{"formula": "TiO₂ (titanium(IV) oxide)", "sg": "#180", "case": "(10-11) facet, 7.8 Å film", "experimental value": "TiO2 (phase not stated): electron affinity = 4 eV", "xc": "PBEsol+U", "CBM depth below vacuum [eV]": 4.23}
{"formula": "GeS (germanium(II) sulfide)", "sg": "#160", "case": "(11-20) facet, 16.9 Å film", "experimental value": "GeS (Pnma): electron affinity = 4.11 eV (photoemission ionisation energy minus band gap)", "xc": "BLYP", "CBM depth below vacuum [eV]": 3.67}
{"formula": "MoSe₂ (molybdenum(IV) selenide)", "case": "two-dimensional crystal", "xc": "r2SCAN", "CBM depth below vacuum [eV]": 3.85}
{"formula": "WSeTe", "sg": "#164", "case": "two-dimensional crystal, 3 layers", "xc": "PBE+rVV10L", "remark": "doubtful", "CBM depth below vacuum [eV]": 4.16}
{"formula": "GaInAsSb", "sg": "#156", "case": "(11-20) facet, 6.6 Å film", "xc": "PBEsol", "CBM depth below vacuum [eV]": 4.22}
{"formula": "PbTe (lead monotelluride)", "sg": "#225", "case": "(110) facet, 13.5 Å film", "experimental value": "PbTe (cubic, Fm-3m): electron affinity = 4.6 eV (298 K)", "xc": "r2SCAN+rVV10", "CBM depth below vacuum [eV]": 3.89}
{"formula": "KYF4", "sg": "R-3m", "case": "(11-20) surface, 6.0 Å film", "xc": "PBE0", "CBM depth below vacuum [eV]": 1.22}
{"formula": "2H delafossite copper indium oxide", "case": "(11-20) facet, 8.4 Å film", "xc": "PBE", "CBM depth below vacuum [eV]": 4.40}
{"formula": "SiGe", "sg": "#156", "case": "(11-20) facet, 4.0 Å film, hydrogen-capped", "xc": "PBE", "CBM depth below vacuum [eV]": 2.97}
{"formula": "Ga2NP", "sg": "P3m1", "case": "(11-20) surface, 7.0 Å film", "xc": "r2SCAN", "CBM depth below vacuum [eV]": 4.10}
{"formula": "Bi₄O₄Cl₃Br", "sg": "#38", "case": "two-dimensional crystal, 1 layer", "xc": "PBEsol+D3(BJ)", "CBM depth below vacuum [eV]": 5.10}
{"formula": "Au2SO4", "sg": "Fddd", "case": "sheet, 1 layer", "xc": "HSE06", "CBM depth below vacuum [eV]": 3.35}
{"formula": "MoSeTe", "sg": "#186", "case": "two-dimensional crystal, 2 layers", "xc": "LDA", "remark": "doubtful", "CBM depth below vacuum [eV]": 3.67}
{"formula": "1T-stannic selenide", "case": "two-dimensional crystal, 2 layers", "experimental value": "SnSe2 (P-3m1): electron affinity = 5.18 eV (n-type)", "xc": "HSE06@PBE", "CBM depth below vacuum [eV]": 5.10}
{"formula": "zincblende indium monoantimonide", "case": "(110) facet, 9.2 Å film", "experimental value": "electron affinity = 4.59 eV (single crystal, (110) face, photoelectric threshold minus gap)", "xc": "PBEsol", "CBM depth below vacuum [eV]": 3.86}
{"formula": "MgTe (magnesium telluride)", "sg": "#181", "case": "(10-10) facet, 14.2 Å film", "xc": "r2SCAN", "CBM depth below vacuum [eV]": 3.88}
{"formula": "CdBiS₂Cl", "sg": "#62", "case": "(001) facet, 12.5 Å film", "xc": "PBEsol", "CBM depth below vacuum [eV]": 4.14}
{"formula": "monoclinic gallium monotelluride", "case": "two-dimensional crystal, 2 layers", "xc": "HSE06@PBE", "CBM depth below vacuum [eV]": 3.31}
{"formula": "rutile-type silicon(IV) oxide", "case": "(001) facet, 5.4 Å film", "experimental value": "SiO2 (amorphous): electron affinity = 0.9 eV (298 K)", "xc": "PW91", "CBM depth below vacuum [eV]": 3.77}
{"formula": "BeHgZnTe₃", "sg": "#8", "case": "(010) facet, 4.3 Å film", "xc": "HSE06@PBE", "CBM depth below vacuum [eV]": 3.09}
{"formula": "diamond cubic elemental silicon", "sg": "#227", "case": "(001) facet, 16.3 Å film, hydrogen-capped", "xc": "HSE06@PBE", "CBM depth below vacuum [eV]": 3.68}
{"formula": "InGaAlP₃", "sg": "#44", "case": "(010) facet, 7.9 Å film", "xc": "PBEsol", "CBM depth below vacuum [eV]": 4.24}
{"formula": "Cd2SSe", "sg": "P3m1", "case": "(11-20) surface, 6.4 Å film", "xc": "PBE", "CBM depth below vacuum [eV]": 4.11}
{"formula": "SnGe₄Se₂Te₃", "sg": "#8", "case": "(010) facet, 8.2 Å film", "xc": "PBE", "CBM depth below vacuum [eV]": 3.98}